Computed values

DFT-PBE gives hexagonal ordered Hf0.5Zr0.5N (P-6m2, No. 187) a density of states within about 0.2 eV of the Fermi level of 0.269 states/eV per atom, a shear modulus (Hill average) of 150.9 GPa, a Young's modulus (Hill average) of 378.1 GPa, an elastic constant C11 of 495.8 GPa, an elastic constant C12 of 144.6 GPa and an elastic constant C13 of 121.1 GPa. PBE0@PBE gives a sheet of Pb5SnO6 (Pm) (2 layers) (remark: doubtful) an electron affinity of 1.5 eV. rVV10 gives a two-dimensional structure of monoclinic Br2PtSb2Zr (Pm, No. 6) (2 monolayers) (remark: doubtful: the cells may differ in a second way, such as a distortion that only some of them made, so their differences needn't come from the stated change) a density of states within about 0.2 eV of the Fermi level of 0.532 states/eV per atom. DFT (LDA) gives the (11-20) trigonal GeSeSn2Te2 surface (P3m1, No. 156) (4.3 Å slab) an ionization energy of 4.9 eV. DFT-PBE gives the (11-20) rhombohedral Bi surface (11.5 Å slab) a surface energy of 0.4 J/m2. Experimentally, Bi (phase not stated) has a mean surface energy of 0.55 J/m² (523 K). DFT-PBEsol predicts that monoclinic AlB3InN5 (Cm, No. 8) has a static permittivity of 11. DFT-PBEsol gives the (010) surface of Ag2Ni3Sn2 (Cm) (10.0 Å film) a work function of 4.6 eV. DFT (LDA) predicts that a two-dimensional structure of rhombohedral Bi2MnSe2Te2 (R-3m, No. 166) (1 ML) has a calculated band gap of 0.7 eV. HSE06@PBE gives the (001) orthorhombic LiMgN surface (10.0 Å slab) an electron affinity of 2.4 eV. DFT-PBEsol predicts that C49 Si2Ti (Cmcm, No. 63) has a lattice constant a of 3.517 Å, a lattice constant b of 13.35 Å and a lattice constant c of 3.556 Å. In the lab, Si2Ti (Cmcm) shows a = 3.55, b = 13.49, c = 3.55 Å (film, X-ray diffraction, on the paper's own axes). DFT-PBE predicts that Pb substituting for Na in NaLuO2 (I41/amd) (1 in 8) has a lattice constant a of 4.555 Å, a lattice constant c of 10.40 Å, a mean distance from the doped site to its 4 nearest neighbours of 2.436 Å and a change in volume per atom of 4.518 %. DFT-HSE06 predicts that a Cl-on-O substitution (Cl_O) in a sheet of MgO3Ti (1 out of 18) (remark: doubtful) has an ionization energy of 3.3 eV.